PBE run on fcc Pt finished: second-order elastic constant C44 = 66.21 GPa, Poisson's ratio from the Hill-averaged bulk and shear moduli = 0.395, vL (polycrystal) = 3.956 km s⁻¹, vt (polycrystal) = 1.650 km s⁻¹, Debye temperature from elastic constants = 222.2 K [experiment: C44 = 76.5 GPa (fcc), Poisson's ratio = 0.39 (298 K), longitudinal speed of sound = 3.96 km/s (polycrystal, 293 K), transverse speed of sound = 1730 m/s, or 1.73 km/s (293 K), Debye temperature = 230 K (moderate-temperature value)]
r²SCAN run on InSc4N5 (space group R-3m) finished: ΔEf = -1.7 eV atom⁻¹
SevenNet-0+D3(BJ) (machine-learned potential) run on CdZnTe2 (space group R3m), (0001) biaxial strain, ε = -4.5% finished: strain energy per atom = 26.58 meV/atom, average in-plane stress (σxx + σyy)/2 (tensile > 0) = -3.086 GPa
PBE+D3 run on AgCuHgI4 (space group P222), +2.4% biaxial strain in the (100) plane finished: lowest Γ-point phonon frequency excluding acoustic modes (imaginary reported as negative) = -72.06 cm^-1
r²SCAN run on CoPdNi2Si8 (space group Cm), (001) biaxial strain, ε = -0.8% finished: cell volume per atom = 13 Å³/atom
r²SCAN run on Ge2PBr, ultrathin sheet, ε_biax = -2.4% in plane finished: theoretical min. direct gap = 1.594 eV
PBEsol run on PbOsAs2 (space group R3m), at a pressure of 4 GPa finished: density of electronic states g(E) within roughly 0.2 eV on either side of the Fermi level = 0.686 states/eV per atom, average band velocity magnitude at EF = 4.490 10⁵ m/s
PBEsol run on BaPbHf2O6 (space group P4/mmm), biaxially strained by +1.6% in the (001) plane, cell otherwise fixed finished: theoretical min. direct gap = 3.477 eV
LDA run on Cr5Te8 (space group P-3m1) finished: density of electronic states g(E) within roughly 0.4 eV on either side of the Fermi level = 0.522 states/eV per atom, spin polarization P close to the Fermi level = 60.95 %, largest local spin magnetic moment μ_spin = 2.879 Bohr magnetons
optB88-vdW run on Cd4PTe2Br (space group Pmm2), +0.8% [100] uniaxial strain finished: theoretical Eg = 0.2 eV
PBEsol run on TaNbMo2 (space group P2/m) finished: lowest Γ-point phonon frequency excluding acoustic modes (imaginary reported as negative) = 148.7 cm^-1
PBEsol run on SrIn2Ag (space group P4/mmm) finished: lattice constant a = 3.530 Å, c = 7.917 Å, density = 7.157 g/cc, ⟨dNN⟩ = 3.081 Å, shortest center-to-vertex distance in the Sr coordination polyhedron = 3.438 Å, maximum first-shell bond length around strontium = 3.958 Å
PBEsol run on NbVN2 (space group P-62m) finished: density of electronic states g(E) within roughly 0.4 eV on either side of the Fermi level = 0.175 states/eV per atom, VRH shear modulus G = 230.4 GPa, VRH-averaged elastic modulus E = 564.8 GPa, highest zone-center phonon frequency of the computed cell = 704.1 cm^-1, relative energy vs. P-6 ordering = -7.608 meV/atom
MACE-MPA-0 (machine-learned potential) run on Co2Ni2GeSi3 (space group Pm), (100) biaxial strain, ε = -3% finished: cell volume per atom = 12 Å³/atom
SevenNet-l3i5+D3(BJ) (machine-learned potential) run on InGaB2N4 (space group P-42m) finished: ΔEf = -0.3 eV atom⁻¹
HSE06@PBE run on MgS (space group P63mc), -3% biaxial strain in the (0001) plane finished: theoretical Eg = 4.5 eV
GFN1-xTB (tight binding) run on ZB InP, (001) biaxial strain, ε = -1% finished: strain energy per atom = 1.304 meV/atom, average in-plane stress (σxx + σyy)/2 (tensile > 0) = -0.789 GPa
PBE run on SrPbHf2O6 (space group Pmm2), +1.5% biaxial strain in the (001) plane finished: theoretical min. direct gap = 3.198 eV
PBE run on NiCo3Si8 (space group Cmmm), (010) biaxial strain, ε = +0.8% finished: density of electronic states g(E) within roughly 0.4 eV on either side of the Fermi level = 0.273 states/eV per atom, strain energy per atom = 1.040 meV/atom, average in-plane stress (σxx + σyy)/2 (tensile > 0) = 1.595 GPa
r²SCAN run on SnSi5C2 (space group Cm), (001) biaxial strain, ε = -1.5% finished: density of electronic states g(E) within roughly 0.2 eV on either side of the Fermi level = 0.064 states/eV per atom, strain energy per atom = 5.984 meV/atom, average in-plane stress (σxx + σyy)/2 (tensile > 0) = -3.877 GPa
PBE run on BNbO4 (space group I41/amd) finished: CBM effective mass = 6.15 m_e
r²SCAN run on stannite-type Cu2ZnSnS4, [110]–[001] shear strain: +2.25% finished: theoretical min. direct gap = 0.339 eV
PBEsol run on NaInI2O6 (space group Pc), +0.75% biaxial strain in the (001) plane finished: lattice constant a = 6.006 Å, b = 11.32 Å, c = 8.747 Å, density = 3.742 g/cc, ⟨dNN⟩ = 1.924 Å, shortest center-to-vertex distance in the In coordination polyhedron = 1.940 Å
LDA run on LiDyPd4 (space group F-43m) finished: density of electronic states g(E) within roughly 0.2 eV on either side of the Fermi level = 3.098 states/eV per atom, spin polarization P close to the Fermi level = -80.51 %, largest local spin magnetic moment μ_spin = 4.699 Bohr magnetons